First-principles data

Q: What does GGA-PBE give for AgSbS2 (silver antimony sulfide) (space group R3m)?
A: The me* is 0.17 m_0.

Q: What does r²SCAN give for LiCa3MgB3N6 (space group R-3m) (+3.6% biaxial strain in the (0001) plane, other dimensions held)?
A: The theoretical smallest direct gap is 2.931 eV.

Task: estimate the LDA result for WSSe (space group R3m).
Answer: theoretical smallest direct gap 1.781 eV
In the lab, WSSe (alloy, P63/mmc) shows an optical gap of 1.77 eV (1 layer, micro-photoluminescence peak).

Task: estimate the GGA-PBEsol result for the silver tantalum niobium oxide Ag2TaNbO6 (space group R-3) (remark: without LO-TO splitting).
Answer: highest optical phonon frequency at Γ 882 cm^-1

Q: What does GGA-PBE give for rock-salt YSe (space group Fm-3m) (-3% biaxial strain in the (001) plane)?
A: The lowest zone-centre optic mode frequency (negative when imaginary) is 185.5 cm^-1.

Q: What does GGA-PBE give for MgTe (magnesium telluride) (space group F-43m)?
A: The Hill shear modulus is 16.12 GPa, the isotropic Young's modulus in the Voigt–Reuss–Hill (VRH) scheme is 41.52 GPa, the c11 is 43.44 GPa, the c12 is 27.22 GPa and the c44 is 25.46 GPa.

Q: What does GGA-PBE give for PbMgSSe (space group R3m)?
A: The θD from elastic constants is 257.6 K.

Q: What does LAK give for NiCu intermetallic (space group R-3m) (on the lattice of PtCu)?
A: The density of electronic states g(E) within roughly 0.2 eV on either side of the Fermi level is 0.415 states/eV per atom, the average vF is 5.135 10⁵ m/s, the spin polarization around the Fermi energy is -28.68 % and the largest local spin magnetic moment μ_spin is 1.139 μ_B.

Q: What does PBE+rVV10L give for the lithium manganese cobalt phosphide Li2MnCoP2 (space group P-4m2) (+1% biaxial strain in the (001) plane, other dimensions held)?
A: The theoretical band gap is 0.00 eV.

Task: estimate the GGA-PBE result for InB3P4 (space group P-43m) (remark: doubtful).
Answer: Hill shear modulus 75.41 GPa, isotropic Young's modulus in the Voigt–Reuss–Hill (VRH) scheme 186.2 GPa, c11 203.3 GPa, c12 73.90 GPa, c44 83.52 GPa and VRH Poisson's ratio 0.235

Q: What does LDA give for LiIn intermetallic (space group Pm-3m)?
A: The volume per atom is 17.8 Å³ per atom.
Experiment gives LiIn (Fd-3m) a volume of 19.53 Å³/atom (diffraction).

Task: estimate the rev-vdW-DF2 result for bcc iron.
Answer: net spin moment 2.13 μ_B/atom
In experiments on it, the saturation moment per atom is 2.219 μB (bcc).